Compound; Symmetry; Case; Method; Remark; Result; lab value
Rb2CsScF6; I4/m; -; optB86b-vdW; -; theoretical smallest direct gap 6.295 eV; -
CaPd2Ge2; I4/mmm; -; DFT (LDA); -; density of states within about 0.2 eV of the Fermi level 0.512 states/eV per atom; -
zinc-blende gallium phosphide; -; -; LAK; -; volume 21.0 Å³ per atom; volume = 20.24 Å³/atom (diffraction)
CoFe; P-6m2; +6.75% shear strain between [0001] and [11-20]; MEAM (force field); not the ground state; "energy relative to the unstrained cell 10.84 meV/atom; shear stress 4.350 GPa"; -
TiPt7Si8; Pm; -; DFT (r2SCAN); doubtful: a label or description may not fit the structure that was computed; "lattice constant a 8.243 Å; lattice constant c 8.248 Å"; -
Ta5B2Si; I4/mcm; constrained to the V5B2Si lattice; DFT (r2SCAN); -; density of states within about 0.4 eV of the Fermi level 0.316 states/eV per atom; -
GeSi3O8; P321; ordered P321 structure with 12% unlike-atom pairs; LAK; doubtful: it includes the strain energy of another functional's geometry; energy relative to the P3 order -4.982 meV/atom; -
PbCrO3; Pm-3m; -; TPSS; not the ground state; volume 11.4 Å³ per atom; -
TaV2ReS8; P2/m; -; r2SCAN+rVV10; doubtful: it includes the strain energy of another functional's geometry; energy of formation -0.94 eV per atom; -
Ru4Pt; P-3m1; -3% (0001) biaxial strain, out-of-plane dimension fixed; LAK; -; density of states within about 0.2 eV of the Fermi level 0.798 states/eV per atom; -
Ge2SbScTe5; P3m1; -; PBE0; -; theoretical smallest direct gap 1.264 eV; -
TiNbGe2; Cmmm; -; DFT (PBE); -; volume 16.6 Å³ per atom; -
Ca3CdO4; Cmmm; -0.5% uniaxial strain along [100]; DFT (r2SCAN); -; volume 13.6 Å³ per atom; -
AlNO4; P3121; -; DFT (PBE); -; volume 10.2 Å³ per atom; -
InAlSb2; P3m1; uniaxial [11-20] strain of +1%; GLLB-SC; -; hole mass (harmonic mean over directions) 0.130 m_e; -
BaSrHfTiO6; F-43m; -; DFT (PBEsol); -; volume 13.1 Å³ per atom; -
cubic quadruple perovskite NdMn7O12; -; -; PBE+U; -; lattice constant a 7.564 Å; -
NaNbOH3; P-1; -; RPBE; -; density of states within about 0.4 eV of the Fermi level 0.163 states/eV per atom; -
MgPbN2; R-3m; -; PET-OMat-S+D3(BJ) (machine-learned potential); -; lowest optical phonon at the zone centre (negative if imaginary) 168.3 cm⁻¹; -
thorium germanate; I41/a; (001)-plane biaxial strain: -1.5%; DFT (r2SCAN); -; "lattice constant a 5.075 Å; lattice constant c 11.73 Å; density 8.107 g/cm³; mean distance to the nearest neighbour 1.861 Å; shortest distance from Ge to its first shell of neighbours 1.761 Å; longest distance from Ge to its first shell of neighbours 1.761 Å"; "unstrained ThGeO4 (scheelite (α), I41/a): density = 8.05 g/cm³ (X-ray density); unstrained ThGeO4 (scheelite type, I41/a): a = 5.145 Å (X-ray diffraction)"
CdZn3S4; P3m1; +2.25% shear strain between [0001] and [11-20]; HSE06@PBE; -; theoretical band gap 2.50 eV; Cd0.25Zn0.75S (alloy, P63mc): band gap = 3.2 eV (film, optical absorption)
Li4FeTe3O12; P2; -; PBE+U; -; volume 11.3 Å³ per atom; -
CrBC; R-3m; -; DFT (PBE); -; density of states within about 0.2 eV of the Fermi level 0.681 states/eV per atom; -
TiGeSi; C2/c; (001)-plane biaxial strain: -0.8%; PET-MAD-S 1.6 (machine-learned potential); -; volume 14.6 Å³ per atom; -
FeCrGaO4; Imma; -; PBE+U; -; net moment 0.14 μB per atom; -
PtNi7Ge2Si6; Pm; (010)-plane biaxial strain: -1.2%; DFT (PBEsol); -; "lattice constant a 5.161 Å; lattice constant b 3.441 Å; lattice constant c 11.22 Å; density 7.660 g/cm³; mean distance to the nearest neighbour 2.292 Å; shortest distance from Si to its first shell of neighbours 2.225 Å"; -
scandium thiophosphate; I-4; -; TPSS; -; energy of formation -0.80 eV per atom; -
Sc6AlN7; C2/m; -; DFT (PBE); -; "shear modulus (Hill average) 151.9 GPa; Young's modulus (Hill average) 364.1 GPa; Poisson's ratio (Hill average) 0.199; longitudinal speed of sound in a polycrystal 9.790 km/s; transverse speed of sound in a polycrystal 6.002 km/s"; -
indium nitride; P-6m2; -; DFT (PBEsol); doubtful; density of states within about 0.2 eV of the Fermi level 0.171 states/eV per atom; -
Ti2HfMoC4; P2/m; uniaxial [001] strain of +1.2%; DFT (PBEsol); -; density of states within about 0.2 eV of the Fermi level 0.388 states/eV per atom; -
KNa3Ga6; I4mm; (001)-plane biaxial strain: -3%; DFT (LDA); -; strain normal to the (001) plane 1.424 %; -
KLiNb2O6; R3; -; DFT (LDA); -; volume 14.3 Å³ per atom; -